Calculated properties

Compound & Space group & System & lab value & Theory & Remark & Result \\
\hline
La₂Zn₄Al₃Si & P4̄m2 & neutral missing silicon atom (V_Si), simulation box of 40 atoms & - & r2SCAN+D3(BJ) & - & average DOS within approximately ±0.4 eV of the Fermi level 0.295 states/eV per atom \\
CsClF(110) surface & I4/mmm & t_film = 12.0 Å & - & HISS & - & calculated bandgap energy 5.83 eV \\
FePtPdNi(100) surface & I4̄m2 & t_film = 3.8 Å & - & PBEsol+DMFT & - & largest lasting magnetic moment of any d shell in the paramagnetic regime 2.944 μB; largest unscreened (instantaneous) d-shell local moment 3.058 μB \\
CdAlSbS(112̄0) surface & R3m & t_film = 6.4 Å & - & N12 & - & ionisation energy 5.02 eV \\
LiCd₂AlSe₄ & I4̄ & tin atom occupying an aluminum lattice site (Sn_Al), site fraction 1/5 & - & vdW-DF & doubtful: it includes the strain energy of another functional's geometry & substitution energy 2.26 eV \\
Rb₂HfF₆(112̄0) surface & P3̄m1 & t_film = 9.1 Å & - & hybrid DFT (HSE06) & - & electron affinity 1.77 eV \\
Al6PAs5 & C2 & neutral As vacancy (site 3 of 3), 48-atom cell & - & DFT (r2SCAN) & - & total spin moment per cell 1 μB; maximum atom-resolved spin moment 0.084 μB \\
B2 PdAl & - & cobalt atom occupying an aluminum lattice site (Co_Al), site fraction 1/16 & - & DFT (r2SCAN) & - & average DOS within approximately ±0.4 eV of the Fermi level 0.320 states/eV per atom; spin polarization around the Fermi energy -3.17 %; maximum atom-resolved spin moment 2.094 μB \\
La₂Ir₃PtSn₄ & P4̄m2 & neutral missing lanthanum atom (V_La), simulation box of 30 atoms & - & r2SCAN+SOC & - & average DOS within approximately ±0.4 eV of the Fermi level 0.625 states/eV per atom \\
KTlSe₃ & Cmc2₁ & tin atom occupying a thallium lattice site (Sn_Tl), site fraction 1/8 & - & hybrid DFT (HSE06) & doubtful: it includes the strain energy of another functional's geometry & substitution energy 1.13 eV \\
Pt₂PdAu₉ & P4/mmm & copper atom occupying a gold lattice site (Cu_Au) (site 2 of 4), site fraction 1/18 & - & PET-OMAD-S (machine-learned potential) & - & substitution energy -0.14 eV \\
CoNiSi₂(100) surface & P2₁ & t_film = 4.4 Å & - & DFT (LDA) & - & work function 4.88 eV \\
AlB2-type CrB2 & P6/mmm & (10-11) surface, 7.7 Å film & CrB2 (P6/mmm): work function 3.36 eV (thermionic constant term, thermionic emission) & TM & - & work function 5.03 eV \\
Ta₃W₅C₃N₅ & Pm & neutral missing nitrogen atom (V_N) (site 1 of 5), simulation box of 32 atoms & - & TM & - & average DOS within approximately ±0.4 eV of the Fermi level 0.450 states/eV per atom \\
NbC & Amm2 & - & NbC (Fm-3m): volume 11.16 Å³/atom (diffraction) & SevenNet-0 (machine-learned potential) & - & mean atomic volume 11.9 Å^3/atom \\
SrSn₂Te₃ & C2/m & - & - & N12 & - & calculated bandgap energy 0.71 eV \\
IrO3 & R-3c & neutral O interstitial, 32-atom cell & - & DFT-PBEsol & - & average DOS within approximately ±0.4 eV of the Fermi level 0.542 states/eV per atom \\
In₄AlAs₄Sb & I4̄m2 & neutral arsenic self-interstitial (Asᵢ), 30-atom supercell, elemental reference states & - & DFT-PBEsol & - & defect formation energy 2.13 eV \\
Sn₃Ge₄C & P3m1 & - & - & HISS & - & average DOS within approximately ±0.2 eV of the Fermi level 0.063 states/eV per atom \\
La₆Bi₃SbTe₂ & C2/m & neutral missing bismuth atom (V_Bi) (site 2 of 2), simulation box of 36 atoms & - & DFT-PBEsol & doubtful: it relaxed to a cell whose proportions differ from the given one's by over 8% & average DOS within approximately ±0.4 eV of the Fermi level 0.503 states/eV per atom \\
Ba₂Mg₁₇ & R3̄m & neutral missing magnesium atom (V_Mg) (10-fold site), 38-atom simulation cell, Ba-rich chemical potentials & - & vdW-DF-cx & doubtful: it includes the strain energy of another functional's geometry & defect formation energy 0.93 eV \\
BaGe₇As₁₀P₂ & P1̄ & - & - & DFT (r2SCAN) & - & D_calc 5.024 g/cc; mean nearest-neighbor separation 2.448 Å; unit cell dimension a 8.219 Å; lattice parameter b 8.259 Å; unit-cell parameter c 8.273 Å; average distance between P and its 3 nearest neighbours 2.403 Å \\
LaYSeS(112̄0) surface & R3m & t_film = 16.1 Å & - & rVV10 & - & average DOS within approximately ±0.2 eV of the Fermi level 0.679 states/eV per atom \\
Ba₂CdBi₂ & Cmc2₁ & - & - & DFT (r2SCAN) & - & reciprocal of the direction-averaged inverse hole effective mass 0.162 mₑ \\
MnCo2Al & Fm-3m & Zn substituting for Mn, 1 in 8 & - & optB88-vdW & doubtful: it includes the strain energy of another functional's geometry & substitution energy 0.65 eV \\
MnCoSn₄ & - & (100) surface slab, with a thickness of about 10 Å & - & hybrid DFT (HSE06) & doubtful & work function 4.24 eV \\
Ca₃PtAl₃Sn₂ & P6̄2m & - & - & PET-MAD-S 1.6 (machine-learned potential) & - & c44 56.86 GPa; Poisson's ratio (Voigt–Reuss–Hill average) 0.228; polycrystalline longitudinal sound velocity 4.759 km s⁻¹; polycrystalline transverse sound velocity 2.824 km s⁻¹; elastic-constant Debye temperature T_D 329.1 K \\
Sc8Hf2Zr & P-1 & (001) surface, 13.7 Å film & - & DFT (r2SCAN) & - & work function 3.14 eV \\
CsH(101̄0) surface & P6₃/mmc & t_film = 7.4 Å & - & DFT (LDA) & - & electron affinity 0.66 eV \\
Sr₅SnSe₆(010) surface & C2/m & t_film = 19.6 Å & - & TM & - & calculated bandgap energy 1.76 eV \\
YTi₆Sn₄(101̄1) surface & R3̄m & t_film = 4.8 Å & - & DFT (r2SCAN) & - & mean nearest-neighbor separation 2.686 Å; geometric slab thickness excluding atomic radii 2.893 Å; shortest nearest-neighbor distance 2.423 Å \\
HfB₁₂ & Fm3̄m & gallium atom occupying a boron lattice site (Ga_B), x_Ga = 2.08% & - & DFT-PBEsol & - & average DOS within approximately ±0.4 eV of the Fermi level 0.117 states/eV per atom \\